First-principles data

[GGA-PBE] LaBi2O4Cl (space group C2/c, #15): volume per atom = 20 Å^3/atom
[r²SCAN] Au5In (space group R32, #155): volume per atom = 18 Å^3/atom
[r2SCAN+rVV10] KLaOs4P4 (space group Cmmm, #65): volume per atom = 18 Å^3/atom
[r2SCAN+U] Cs4Rb3Fe2F11 (space group I4mm): volume per atom = 21 Å^3/atom
[r2SCAN+U] U2O4Br3Cl (space group C2/m, #12): volume per atom = 39 Å^3/atom
[r2SCAN+rVV10] wurtzite ZnS (space group P6_3mc, #186): volume per atom = 19 Å^3/atom [lab value: volume = 19.81 Å³/atom (diffraction)]
[HSE06+D3] SiS2 (space group R3): volume per atom = 23 Å^3/atom [lab value: SiS2 (I-42d): volume = 21.34 Å³/atom (diffraction)]
[LAK] Li5SiP3 (space group Imm2, #44): volume per atom = 16 Å^3/atom
[r2SCAN+rVV10] Sn(BH4)2 (space group C2, #5): volume per atom = 9 Å^3/atom
[r²SCAN] AgBC4N4 (space group P-43m, #215): volume per atom = 19 Å^3/atom
[r2SCAN+rVV10] La4Cu2O4S3 (space group I4/mmm): volume per atom = 18 Å^3/atom
[r²SCAN] CsH4F5 (space group I-4, #82): volume per atom = 13 Å^3/atom
[r²SCAN] PuNi3-type ThFe3 (space group R-3m): volume per atom = 16 Å^3/atom [lab value: volume = 16.27 Å³/atom (diffraction)]
[r²SCAN] Ni4H (space group P-43m, #215): volume per atom = 9 Å^3/atom
[r²SCAN] RbNaIn2Te4 (space group I422, #97): volume per atom = 35 Å^3/atom
[r2SCAN+U] LiNiO2 (space group P2_1/c, #14): volume per atom = 8 Å^3/atom